Calculations on monoclinic indium gallium phosphide (In2GaP3) (space group #9) with r²SCAN yield a mean electron mass of 0.11 electron masses.

With LAK, we obtain for monoclinic InB2N3 (space group #8) a volume of 11.1 Å³ per atom.

With MACE-MPA-0 (machine-learned potential), we obtain for rhombohedral lanthanum monoxide (LaO) (space group #160) a volume of 21.7 Å³ per atom.

Calculations on trigonal PbSi3Ge4 (space group #156) with SevenNet-0 (machine-learned potential) (remark: doubtful: it relaxed to a cell whose proportions differ from the given one's by over 8%) yield a volume of 24.4 Å³ per atom.

As measured, P (orthorhombic A17 black phosphorus, Cmce) at ambient pressure has a highest zone-centre phonon of 467 cm⁻¹ (Raman). Calculations on orthorhombic phosphorus (P) (space group #64) (0.5 GPa) with PBE+D3(BJ) (remark: without LO-TO splitting) yield a top optical phonon of 461 cm⁻¹.

Calculations on trigonal VPt3SSe7 (space group #156) with r²SCAN+D3(BJ)-ATM (remark: doubtful: it includes the strain energy of another functional's geometry) yield an energy of formation of -0.55 eV per atom.

Experiment gives MgTiO3 (R-3) a highest zone-centre phonon of 714 cm⁻¹ (powder, 293 K, Raman spectroscopy). With PBE+U, we obtain for LiNbO3-type MgTiO3 (space group R3c) (remark: without LO-TO splitting) a top optical phonon of 748 cm⁻¹.

With rSCAN, we obtain for SnGe (space group C2/m) (remark: doubtful) a mean Fermi velocity of 9.092 10⁵ m/s.

With GGA-PBE, we obtain for monoclinic NbNiGe2Si2 (space group #5) (5 GPa) a density of states within about 0.2 eV of the Fermi level of 0.674 states/eV per atom.

With GGA-PBEsol, we obtain for hexagonal Hf-Ir compound Hf3Ir (space group #194) (5 GPa) a lattice constant a of 5.869 Å, a lattice constant c of 4.934 Å, a density of 16.42 g/cm³, a mean distance to the nearest neighbour of 2.854 Å and a mean distance from the Ir site to its 12 nearest neighbours of 2.947 Å.

With GFN1-xTB (tight binding), we obtain for rutile titanium dioxide (space group #136) an energy relative to the P3121 structure of -120.0 meV/atom.

With GGA-PBEsol, we obtain for hexagonal ordered Ge0.5Si0.5O2 (space group #186) a theoretical band gap of 4.07 eV.